Simulation summary

Cs2SrIrO6 (Fm-3m)
functional: r2SCAN meta-GGA
volume: 16.8 Å³/atom

Zr5Si3P (#193)
functional: r2SCAN meta-GGA
volume: 18.3 Å³/atom

C4H14F4N2O2V (#2)
functional: r²SCAN+rVV10
volume: 7.5 Å³/atom
lab value: volume = 8.00 Å³/atom (125 K, diffraction)

HfPt5Zn4 (P4/mmm)
functional: r2SCAN meta-GGA
volume: 14.9 Å³/atom